PBEsol run on wurtzite zinc monoselenide in P6₃mc, No. 186 finished: volume = 22.3 Å³/atom [expt.: volume = 22.39 Å³/atom (diffraction)]
LAK run on Sr₂NbZrO₆ in P4/mmm, No. 123 finished: density of states within about 0.2 eV of the Fermi level = 0.243 states/eV per atom
HSE06 run on Sr2HfSnO6 in I4/m finished: calculated smallest direct gap = 5.915 eV
GFN1-xTB (tight binding) run on NbW3S8 in P-6m2 finished: elastic constant C33 = 85.92 GPa, elastic constant C44 = 6.46 GPa
PBE run on Sr₂SnTiO₆ in I4/m, No. 87 finished: formation energy = -2.66 eV/atom
PBEsol run on BiIn₃O₆ in R3, No. 146, +2% biaxial strain parallel to (112̄0) finished: lattice constant c = 15.03 Å, density = 7.780 g/cm³, mean distance to the nearest neighbour = 2.166 Å, shortest distance from O to its first shell of neighbours = 2.122 Å, longest distance from O to its first shell of neighbours = 2.465 Å, strain normal to the (11-20) plane = -1.994 %
LAK run on Sr₂ZrSnO₆ in Amm2, No. 38 (remark: doubtful: it includes the strain energy of another functional's geometry) finished: formation energy = -3.10 eV/atom
PBE run on Cs₂PbSnI₆ in P4/mmm, No. 123 finished: calculated band gap = 0.87 eV [expt.: CsPb0.5Sn0.5I3 (alloy, Pnma): band gap = 1.34 eV (film, optical absorption)]
PBE run on NiPS4, sheet finished: density of states within about 0.2 eV of the Fermi level = 0.547 states/eV per atom
PET-MAD-S 1.6 (machine-learned potential) run on TiCrC₂ in R3̄m, No. 166, +1.6% biaxial strain parallel to (0001) finished: volume = 9.3 Å³/atom
r²SCAN run on Pb2ZrTiO6 in P4/mmm finished: volume = 13.3 Å³/atom
PBE run on K₂NaGaP₂ in Ibam, No. 72, uniaxial strain ε = -3% along [010] finished: electron effective mass = 0.17 m_e
PBEsol run on Li8PbO6 in R-3, +2.25% shear strain between [1-100] and [0001] (remark: without LO-TO splitting) finished: highest zone-center phonon = 618 cm-1
PBE run on Ta6BSi2 in P-62m finished: formation energy = -0.45 eV/atom
PBE run on K₂TaNbO₆ in P4/mmm, No. 123, uniaxial ε_[001] = +2.4%, ε⊥ = 0 finished: mean distance to the nearest neighbour = 2.189 Å, shortest distance from Nb to its first shell of neighbours = 2.013 Å, longest distance from Nb to its first shell of neighbours = 2.063 Å
PBE run on AuZn₃ in R3̄m, No. 166 finished: bulk modulus = 103 GPa
PBE run on Mn8RuZn7Bi8 in Fm-3m finished: volume = 20.1 Å³/atom
PBEsol run on NbWCr₂N₂ in P4/nmm, No. 129, +0.75% biaxial strain parallel to (100) finished: density of states within about 0.4 eV of the Fermi level = 0.435 states/eV per atom, energy relative to the unstrained cell = 2.139 meV/atom, mean in-plane stress, positive in tension = 4.031 GPa
HSEsol run on Co4N in Pm-3m, on the lattice of Mn4N finished: magnetic moment = 1.40 μB/atom
BKS (force field) run on α-cristobalite SiO2 in P41212 finished: volume = 13.2 Å³/atom [expt.: volume = 14.36 Å³/atom (301 K, diffraction)]
r²SCAN run on T′-La₂PdO₄, at 2 GPa finished: lattice constant a = 4.052 Å, lattice constant c = 12.47 Å, density = 7.273 g/cm³, mean distance to the nearest neighbour = 2.226 Å, shortest distance from La to its first shell of neighbours = 2.376 Å, longest distance from La to its first shell of neighbours = 2.376 Å [expt.: La2PdO4 (I4/mmm) at ambient pressure: a = 4.055, c = 12.62 Å (powder), density = 7.177 g/cm³ (powder, X-ray)]
RPBE run on Mn₂SSe in C222, No. 21, +1.12% shear deformation between [001] and [100] finished: largest spin moment on one atom = 4.210 μB
GFN1-xTB (tight binding) run on HfTi₃O₈ in P2, No. 3, uniaxial strain ε = -2% along [001] finished: calculated smallest direct gap = 1.834 eV
PET-MAD-S 1.6 (machine-learned potential) run on rock-salt SnP in Fm-3m, +4.5% uniaxial strain along [001] (remark: without LO-TO splitting) finished: highest zone-center phonon = 124 cm-1
LDA run on Pb₄Ti₂Sb₂O₁₃ in Imm2, No. 44 finished: electron effective mass = 0.30 m_e
MACE-MPA-0 (machine-learned potential) run on GeSiO4 in Pmn21 finished: volume = 8.9 Å³/atom
MACE-MPA-0 (machine-learned potential) run on Ta₃Nb₃C₂As₄ in P3̄m1, No. 164 (remark: without LO-TO splitting) finished: highest zone-center phonon = 539 cm-1
MS2 run on W₃O₈ in Cmmm, No. 65 finished: calculated band gap = 0.00 eV
GW (G0W0@PBE) run on Cs₂SnBr₄Cl₂ in I4/mmm, No. 139 finished: calculated band gap = 3.60 eV
LDA run on TaWCo₆ in Fm3̄m, No. 225 (remark: doubtful: the average over energy may be far from the value at the Fermi level itself, and can even change the other way) finished: density of states within about 0.2 eV of the Fermi level = 0.922 states/eV per atom
PBE run on RhNiAl₂ in P4/mmm, No. 123, uniaxial strain ε = +2.4% along [001] finished: lowest optical phonon at the zone centre (negative if imaginary) = 140.9 cm⁻¹
PBE run on Ag₃ClBr₂ in P3̄m1, No. 164 finished: lowest optical phonon at the zone centre (negative if imaginary) = 24.45 cm⁻¹